Q: What does PET-OMat-S (machine-learned potential) give for LaRhNiGa2 (space group I-4m2)?
A: The volume is 18.5 Å³ per atom.

Q: What does r2SCAN+D4 give for Mg3Zn3S2Se2Te2 (space group P1)?
A: The volume is 25.0 Å³ per atom.

Q: What does r2SCAN+rVV10 give for NiSe2 (space group #164) (under biaxial strain of +1.2% in the (0001) plane)?
A: The volume is 18.3 Å³ per atom.
As measured, unstrained NiSe2 (Pa-3) has a volume of 17.67 Å³/atom (diffraction).

Task: estimate the r²SCAN result for HfAu (space group #129).
Answer: volume 19.2 Å³ per atom